DFT results

| Compound | Space group | System | Functional | Remark | Result | experimental value |
|---|---|---|---|---|---|---|
| NiPb | P4/nmm, #129 | - | r²SCAN | the magnetic order is undecided | largest atomic moment 0.79 μB; magnetisation 0.00 T; size of the spin polarisation at Fermi level 0.00 %; lead of parallel spins over the best other order -2 meV per magnetic atom | - |
| Ag5MgBeAl5Te12 | C2 | (20-1) surface | r²SCAN | - | surface energy 0.3 J/m2 | - |
| Rb2Ge2SiO7 | P21, #4 | - | r²SCAN+rVV10 | - | density 4.01 g/cm³; energy above competing phases 42 meV/atom; cohesive energy 5.11 eV/atom | - |
| La3Zn3As3N2 | Pmmn, #59 | (012) surface | learned potential, on a structure that it relaxed and DFT didn't | - | adsorption energy of C by a learned potential, on a structure that it relaxed and DFT didn't 1.60 eV | - |
| WAs2O7 | P1, #1 | neutral V_O, O-rich | r²SCAN+U | - | formation energy 0.8 eV | - |
| Cu3P | I-43d | (310) surface | r²SCAN | - | work function 4.7 eV | Cu3P (P63cm): work function 5.2 eV (photoelectron yield spectroscopy) |
| TiV2Tc2 | I4/mmm, #139 | (116) surface | r²SCAN | - | work function 3.8 eV | - |
| Ba2BiNbO6 | R-3, #148 | (10-11) surface | r²SCAN | - | surface energy 0.6 J/m2 | - |
| K12BaY13SbS25 | R3, #146 | - | r²SCAN | - | volume 26 Å³/atom | - |
| Hf2AgTe | P4/nmm, #129 | - | r²SCAN | - | volume 23 Å³/atom | - |
| NaBa4Lu3H6O6 | I4/mmm, #139 | - | r²SCAN | - | density 6.13 g/cm³; cohesive energy 4.78 eV/atom | - |
| NaLa23V7O44(PO4) | P1, #1 | - | HSE | - | volume 16 Å³/atom | - |
| CdBeTe2 | Pmc21, #26 | - | a search for surface states (r²SCAN+rVV10) | may differ on a face or cut of like energy | computed reach of empty surface states into the gap 0.00 eV; computed reach of filled surface states into the gap 0.00 eV; computed part of the gap that surface states fill 0.00 eV | - |
| Na3Sr24Ca46P47 | P31m, #157 | - | LAK | - | density 2.62 g/cm³; energy above competing phases 23 meV/atom | - |
| Ac2MgGeO6 | R-3, #148 | - | SCAN | - | density 8.81 g/cm³ | - |
| CsTlP2S6 | Pmmn | - | r²SCAN | - | volume 29 Å³/atom | - |